Benchmark for C9H9N3O2 (P-1)

Volume. Calculations give 8.87 Å³/atom with r²SCAN+rVV10. Measurements give 9.67 Å³/atom (294 K, diffraction).